Pb$_5$STe$_4$ in I4/mmm, #139 was studied in r2SCAN, where its CBM effective mass equals 0.23 m₀.
Within rigid-ion Morse (force field), Mg$_3$O$_8$Zn$_5$ in Imm2, #44 (under biaxial strain of -0.75% in the (010) plane) is found to have an atomic volume of 12 Å3/atom.
AlAu$_2$Mg in P6$_3$/mmc, #194 (-3% strain along the [0001] axis, no transverse cell relaxation) was studied in PBE, where its mean nearest-neighbour distance equals 2.696 Å, its shortest Au–neighbor distance in the first coordination shell equals 2.649 Å and its largest Au–ligand distance in the first coordination shell equals 2.932 Å.
silicon dioxide in Pccn, #56 (under biaxial strain of +2% in the (100) plane) was studied in optB88-vdW, where its E$_{strained}$ − E$_{unstrained}$ equals 6.061 meV per atom and its mean in-plane stress (negative in compression) equals 3.561 GPa.
tellurium-I (+2% (0001) biaxial strain, out-of-plane dimension fixed) was studied in LDA, where its E$_{strained}$ − E$_{unstrained}$ equals 5.732 meV per atom and its mean in-plane stress (negative in compression) equals 1.422 GPa.
Within PET-MAD-S 1.6+D3(BJ) (machine-learned potential), O$_8$TiZr$_3$ in I4/mmm, #139 (at 4 GPa) is found to have an atomic volume of 10 Å3/atom.
Al$_7$CoTi$_4$ in Imm2, #44 was studied in EAM (force field), where its atomic volume equals 17 Å3/atom.
Within r2SCAN, 10H-silicon carbide in P3m1, #156 (under biaxial strain of +3.6% in the (0001) plane) is found to have a calculated smallest valence-to-conduction band gap at the same k-point of 3.440 eV. When unstrained SiC (cubic, F-43m) is measured, the smallest direct gap is 6.0 eV (300 K).
A 2D slab of antimony sulfide (in-plane ε$_{xx}$ = ε$_{yy}$ = +2%) was studied in r²SCAN+D4, where its IP equals 6.3 eV.
Within LDA, CdSb-type zinc monoantimonide (at 4 GPa) is found to have an atomic volume of 22 Å3/atom. Experiment gives ZnSb (Pbca) at ambient pressure a volume of 24.41 Å³/atom (diffraction).
A sheet of MgCdCl4 (+1.5% biaxial strain in its plane) was studied in revPBE+D3(BJ), where its E$_{vac}$ − E$_{CBM}$ equals 3.4 eV.
C$_3$Nb$_4$Si in P6$_3$/mmc, #194 (uniaxially strained by -2% along [0001]) was studied in SevenNet-0 (machine-learned potential), where its atomic volume equals 13 Å3/atom.
Within SevenNet-0 (machine-learned potential), α-gallium (under biaxial strain of -3.6% in the (001) plane) (remark: doubtful: it relaxed to a cell whose proportions differ from the given one's by over 8%) is found to have an E$_{strained}$ − E$_{unstrained}$ of 6.433 meV per atom and a mean in-plane stress (negative in compression) of -1.482 GPa.
Within PET-OMat-S (machine-learned potential), Ag$_3$Co in Pmm2, #25 (+3% strain along the [100] axis, no transverse cell relaxation) is found to have an E$_{strained}$ − E$_{unstrained}$ of 6.621 meV per atom and a uniaxial stress σ (positive in tension) of 4.128 GPa.
AlLa$_2$O$_6$Sc in P4/mmm, #123 was studied in MACE-MPA-0 (machine-learned potential), where its atomic volume equals 12 Å3/atom.
Within PBE, zinc-blende ZnTe (uniaxially strained by -1.6% along [001]) is found to have an E$_{strained}$ − E$_{unstrained}$ of 0.991 meV per atom and a uniaxial stress σ (positive in tension) of -0.611 GPa.
Within WC, akimotoite (magnesium metasilicate) in R$\bar{3}$, #148 is found to have a CBM effective mass of 0.40 m₀.
Within PBE, CGe$_5$Si$_6$ in P3m1, #156 (at 2 GPa) is found to have a near-Fermi-level density of states (DOS, window half-width ≈ 0.4 eV) of 0.082 states/eV per atom.
Ni$_4$Pd$_3$ in R$\bar{3}$m, #166 (FM spin arrangement) was studied in PBE, where its length of lattice vector a equals 2.658 Å, its cell parameter along the c axis equals 44.61 Å, its calculated density equals 10.11 g/cm3 and its mean nearest-neighbour distance equals 2.540 Å.
Within LDA, γ-potassium nitrate (uniaxially strained by +1% along [1$\bar{1}$00]) (remark: doubtful: it relaxed to a cell whose proportions differ from the given one's by over 8%) is found to have an atomic volume of 13 Å3/atom. As measured, unstrained KNO3 (R3m) has a volume of 15.92 Å³/atom (diffraction).
Ga$_2$InN$_3$ in P3m1, #156 (uniaxially strained by +2.4% along [1$\bar{1}$00]) was studied in PBEsol, where its mean transverse normal strain equals -0.620 %.
Within PBEsol, C$_2$GaV in Cm, #8 (under biaxial strain of +3% in the (001) plane) (remark: doubtful) is found to have a directional harmonic mean hole mass ⟨1/m$_h$*⟩⁻¹ of 1.428 m₀.
Within r2SCAN, rock-salt chromium mononitride (remark: not the ground state; doubtful) is found to have a near-Fermi-level density of states (DOS, window half-width ≈ 0.2 eV) of 0.297 states/eV per atom.
Au$_2$CoCu in C2/m, #12 (+2% (100) biaxial strain, out-of-plane dimension fixed) was studied in PBEsol, where its near-Fermi-level density of states (DOS, window half-width ≈ 0.2 eV) equals 1.048 states/eV per atom, its ⟨v$_F$⟩ equals 2.572 10⁵ m/s, its spin polarization near E$_F$ equals -73.16 %, its highest spin magnetic moment among all atomic sites equals 1.749 μ_B, its E$_{strained}$ − E$_{unstrained}$ equals 12.65 meV per atom and its mean in-plane stress (negative in compression) equals 6.849 GPa.